At the PET-OMat-S (machine-learned potential) level, NbY [R3̄m, no. 166] shows a relative energy E_rel (reference: Cm structure) of 183.5 meV/atom. At the PET-OMat-S (machine-learned potential) level, NiPdSi [P6₃/mmc, no. 194] shows an elastic stiffness constant C44 of 69.39 GPa. At the LDA level, In₃Lu [Pm3̄m, no. 221] shows a lattice parameter a of 4.468 Å, a density of 9.671 g cm⁻³ and an avg. NN distance r_NN of 3.159 Å. When it is measured, a = 4.553 Å (diffraction). According to LDA, BaO₆Ru₂Sr [Imm2, no. 44] (remark: doubtful: it includes the strain energy of another functional's geometry) has a ΔH_f of -2.10 eV/atom. At the PBE level, InSn [Cmme, no. 67] (at 1.5 GPa) shows a frequency of the lowest Γ-point optical mode (negative values denote imaginary frequencies) of 19.26 1/cm. According to bond-order (force field), Cd4SeTe3 [P3m1] (+2% biaxial strain in the (0001) plane) has a volume of 33.1 Å³ per atom. According to PBEsol, CLi₂Sr₂Te [Pmn2₁, no. 31] (-0.8% uniaxial strain along [100]) has an E(ε) − E(0) of 0.339 meV/atom and a σ_uniaxial (tensile > 0) of -0.550 GPa. At the PBE level, beta-Ge3N4 [P63/m] (-1% uniaxial strain along [0001]) shows a lattice parameter a of 8.138 Å, a unit-cell edge length c of 3.080 Å, a density of 5.149 g cm⁻³, an avg. NN distance r_NN of 1.847 Å, a minimum first-shell coordination distance d_min of N of 1.847 Å and a longest N–neighbour distance in the first coordination sphere of 1.863 Å. Experimentally, unstrained Ge3N4 (P63/m) has a = 8.038, c = 3.074 Å (powder). Experimentally, unstrained Ge3N4 (rhombohedral, R-3) has a density of 5.25 g/cm³ (pycnometry). According to PBE, ordered Hf₀.₅Ti₀.₅O₂ [P2₁, no. 4] (+1% uniaxial strain along [100], other dimensions held) has an E(ε) − E(0) of 0.881 meV/atom and a σ_uniaxial (tensile > 0) of 3.049 GPa. According to PBEsol, CuNi [Pmma, no. 51] has an E − E(P6̄m2 ordering) of 27.21 meV/atom. According to HSE06@PBE, InGaAlN3 [P3m1] (-1.5% biaxial strain in the (0001) plane) has a computed minimum direct energy gap of 1.785 eV. According to PBEsol, octalithium silicate [P6₃cm, no. 185] (+4.5% shear strain between [11-20] and [1-100]) has an avg. NN distance r_NN of 1.829 Å, a minimum first-shell coordination distance d_min of O of 1.641 Å and a longest O–neighbour distance in the first coordination sphere of 2.034 Å. At the PBEsol level, DyCeFe2Si2 [P4mm] (-0.5% biaxial strain in the (001) plane) shows a density of states within about 0.2 eV of the Fermi energy of 1.761 states/eV per atom, a spin polarisation near the Fermi level of -58.78 %, a max. atomic spin moment m_s of 4.700 μ_B, an E(ε) − E(0) of 0.767 meV/atom and a half-trace of the in-plane stress tensor (compression negative) of -1.232 GPa. According to PW91, a sheet of ordered MoSe₀.₅S₁.₅ (-0.8% biaxial strain in its plane) has a hole conductivity effective mass (directional harmonic mean) of 0.616 m0. According to PBE, ScInN2 [P3m1] has a volume of 15.4 Å³ per atom. According to PET-OMat-S (machine-learned potential), a sheet of MoNbS₆W has a ΔH_f of -0.93 eV/atom.